{"compound": "cubic PbZrO3", "space_group": "Pm-3m", "method": "PBE", "mean atomic volume [Å^3/atom]": 15, "measured": "PbZrO3 (Pbam): volume = 14.25 Å³/atom (300 K, diffraction)"}
{"compound": "potassium tantalum niobium oxide K₃TaNb₂O₉", "space_group": "#99", "system": "+1% uniaxial strain along [110]", "method": "PBEsol", "mean atomic volume [Å^3/atom]": 13}
{"compound": "ordered GaP₀.₆As₀.₄", "space_group": "#160", "system": "-0.75% biaxial strain in the (0001) plane", "method": "PBE", "mean atomic volume [Å^3/atom]": 22}
{"compound": "GaBAsSb", "space_group": "#160", "system": "at 2.5 GPa", "method": "PET-OMAD-S (machine-learned potential)", "mean atomic volume [Å^3/atom]": 19}